Computed values

O6PPtTl (#149) was studied in MACE-MPA-0 (machine-learned potential), where its volume per atom equals 11.7 A^3/atom. Within r2SCAN, CuPt12Ti3 (#123) is found to have a volume per atom of 14.9 A^3/atom. Within r2SCAN, Hf5N6Sc (#12) (at 4 GPa) is found to have a volume per atom of 11.3 A^3/atom. When unstrained SnS (Pnma) is measured, the volume is 24.31 Å³/atom (diffraction). Within PBEsol, TlI-type tin(II) sulfide (ε_biax = +2% in the (001) plane) is found to have a volume per atom of 23.7 A^3/atom. Within PBEsol, CoCuPt4W2 (#123) is found to have a volume per atom of 14.2 A^3/atom. Within PET-OMat-S (machine-learned potential), Al4Ga3InN8 (#160) is found to have a volume per atom of 11.7 A^3/atom. FeLaO6PbSn (#7) was studied in HSE06 (remark: not the ground state), where its volume per atom equals 12.8 A^3/atom. Within HSE06, Cu2O5Sr2 (#55) (under uniaxial strain of -3% in the [001] direction) is found to have a volume per atom of 12.2 A^3/atom. P3SbSe6 (#11) was studied in r²SCAN+D3(BJ), where its volume per atom equals 24.4 A^3/atom. Al2C2FeV3 (#156) (ε_biax = +2% in the (0001) plane) was studied in PET-OMat-S (machine-learned potential), where its volume per atom equals 12.0 A^3/atom. Within PET-OMat-S (machine-learned potential), Cu2AuIn (P4/mmm) is found to have a volume per atom of 15.8 A^3/atom. Mg6MnO8 (Fm-3m) was studied in MACE-MPA-0 (machine-learned potential), where its volume per atom equals 10.3 A^3/atom.